crystal & space group & lab value & functional & result \\
\hline
Ga4Pd3Sr & No. 123 & - & r2SCAN & plasma energy 5.91 eV; vF,rms 7.99 ×10⁵ m/s; ρλ 11.8 ×10⁻¹⁶ Ω m²; lowest plasma frequency ωp 3.93 eV; maximum Drude plasma frequency 6.69 eV; ρ × λ (best axis) 9.26 ×10⁻¹⁶ Ω m² \\
Ni6Sc12Te & No. 204 & - & r2SCAN & V/N 19.4 A^3/atom \\
PbS & P63/mmc & PbS (Fm-3m): transverse speed of sound = 2.05 km/s (from the shear modulus and density), mean speed of sound = 2.128 km/s; PbS (NaCl type, Fm-3m): longitudinal speed of sound = 3460 m/s, Debye temperature = 225 K (calorimetric) & r2SCAN+rVV10 & bulk/shear modulus ratio 2.13; longitudinal sound velocity vL 3.58 km s⁻¹; transverse speed of sound 1.92 km s⁻¹; average elastic wave velocity vm 2.15 km s⁻¹; TD 214 K; minimum phonon thermal conductivity 0.46 W m⁻¹ K⁻¹ \\
L21 MnRh2Si & - & - & r2SCAN & average Bader volume of Rh 15.9 Å3; average Bader volume of Mn 9.4 Å3; average Bader volume of Si 11.4 Å3 \\
Ga3SiCN3 & Pm & - & r2SCAN & ⟨q_Bader⟩(Ga) 1.59 e; ⟨q_Bader⟩(Si) 3.01 e; ⟨q_Bader⟩(C) -2.32 e; ⟨q_Bader⟩(N) -1.82 e \\
ZnVZr2 & No. 123 & - & r2SCAN & avg. Im ε_inter for λ from 800 to 2500 nm 35 \\
TiLiI4 & No. 10 & - & r2SCAN+U+rVV10 & energy above hull (E_hull) 0.0 meV/atom; theoretical density 4.71 g/cm^3; formation enthalpy with spin-orbit coupling -1.069 eV per atom \\
Mn5Li4O10 & No. 2 & - & r2SCAN+U & formation enthalpy -2.11 eV per atom \\